Simulation summary

BaMg2P2 in I4/mmm was studied in r²SCAN, where its formation energy equals -1.10 eV per atom.
antiperovskite Sc3InN in #221 (-1% [111] uniaxial strain) was studied in r²SCAN, where its volume equals 17.6 Å³ per atom. In experiments on unstrained Sc3InN (Pm-3m), the volume is 17.60 Å³/atom (diffraction).
tetragonal YPd5Ga in #123 (lattice fixed to that of YPd5Si) was studied in r²SCAN+rVV10, where its density of states within about 0.2 eV of the Fermi level equals 0.324 states/eV per atom.
tetragonal dinickel phosphide in #140 (at a pressure of 8 GPa) was studied in GGA-PBEsol, where its density of states within about 0.2 eV of the Fermi level equals 0.683 states/eV per atom.
Within r²SCAN, hexagonal Rb2AgAuTe2 in #187 (lattice fixed to that of K2AgAuTe2) is found to have a density of states within about 0.2 eV of the Fermi level of 0.029 states/eV per atom.
rhombohedral Hf2NbSe6 in #148 was studied in OFR2 (remark: doubtful: it includes the strain energy of another functional's geometry), where its formation energy equals -1.23 eV per atom.
Within r²SCAN+rVV10+SOC, monoclinic K3AgZn2Se4 in #8 is found to have a calculated band gap of 1.81 eV.
hexagonal ZrTiN2 in #187 was studied in GGA-PBEsol, where its bulk modulus equals 272 GPa.
monoclinic SnGe6C in #6 was studied in r²SCAN, where its volume equals 21.0 Å³ per atom.
Within GGA-PBEsol, AlPO4 in I-4 is found to have a formation energy of -2.70 eV per atom. In the lab, AlPO4 (hexagonal, P3121) shows a formation enthalpy of -1734 kJ/mol (298.15 K).
Within vdW-DF-C09, tetragonal SrCaLa4C2Sn2 in #139 (remark: doubtful: it includes the strain energy of another functional's geometry) is found to have an energy of mixing from CaLa2CSn and SrLa2CSn in the P4/mmm structure of 2.527 meV/atom.
TaNbFe in Imma was studied in vdW-DF-cx, where its density of states within about 0.2 eV of the Fermi level equals 1.107 states/eV per atom.